SrMg2Bi2 (I4/mmm) (-2% biaxial strain in the (001) plane) was studied in PBEsol+D3 (remark: doubtful: the gap is so narrow that the bands may be crossed or inverted), where its calculated lowest direct bandgap equals 0.109 eV.
LiAt (F-43m, No. 216) was studied in r2SCAN meta-GGA, where its enthalpy of formation equals -1.39 eV atom⁻¹.
Within MACE-MPA-0 (machine-learned potential), Hf2Si3C5 (I-4m2, No. 119) is found to have an elastic stiffness constant C44 of 37.09 GPa, a Poisson's ratio from the Hill-averaged bulk and shear moduli of 0.381, a longitudinal sound velocity vl (polycrystalline) of 5.999 km/s, a S-wave velocity of the polycrystalline material of 2.634 km/s and a Debye characteristic temperature from elastic data of 381.5 K.
Within r2SCAN meta-GGA, AgAuSr (P-1, No. 2) is found to have an atomic volume of 25.0 Å^3/atom.
Within DFT-LDA, SnPbSSe (R3m, No. 160) (+2.4% biaxial strain in the (0001) plane) (remark: without LO-TO splitting) is found to have a highest optical phonon frequency at Γ of 222 1/cm.
PdLiRbF6 (P312, No. 149) was studied in DFT (PBEsol) (remark: doubtful), where its mh* (harmonic average over directions) equals 6.434 m₀.
WZnBa2O6 (Fm-3m, No. 225) was studied in DFT (PBEsol), where its atomic volume equals 13.2 Å^3/atom. In the lab, WZnBa2O6 (Fm-3m) shows a volume of 13.37 Å³/atom (diffraction).
HfSi5C6 (R3) (-1.5% biaxial strain in the (0001) plane) was studied in rMS-RPBEl, where its strain energy equals 7.990 meV atom⁻¹ and its average in-plane stress (tensile positive) equals -7.600 GPa.
Within DFT (PBEsol), CdK2Br4 (C2/m, No. 12) is found to have an atomic volume of 30.9 Å^3/atom.
Within r2SCAN meta-GGA, CdMg3Se2Te2 (R3m, No. 160) is found to have a lowest Γ-point phonon frequency excluding acoustic modes (imaginary reported as negative) of 29.95 1/cm.
Within DFT (PBEsol), AlHg3La (I4mm, No. 107) (+1% biaxial strain in the (001) plane, other dimensions held) (remark: without LO-TO splitting) is found to have a highest optical phonon frequency at Γ of 298 1/cm.
AuTa (P4/mmm, No. 123) was studied in DFT (PBEsol), where its atomic volume equals 17.0 Å^3/atom.
Within DFT (PBEsol), Ga2ZnCuSr (I-4m2, No. 119) (remark: without LO-TO splitting) is found to have a highest optical phonon frequency at Γ of 205 1/cm.
Within HSE06 hybrid DFT, LaNi4Ge (Cmmm) is found to have a K0 of 136 GPa.
GaAs (P42/mnm, No. 136) (+3.6% biaxial strain in the (001) plane) was studied in GW (G₀W₀@HSE06), where its calculated lowest direct bandgap equals 1.089 eV. As measured, unstrained GaAs (cubic, F-43m) has a band gap of 1.42 eV (direct).
SrAlGaB2O7 (R3) (-3% biaxial strain in the (0001) plane) was studied in HSE06 hybrid DFT (remark: without LO-TO splitting), where its highest optical phonon frequency at Γ equals 1336 1/cm.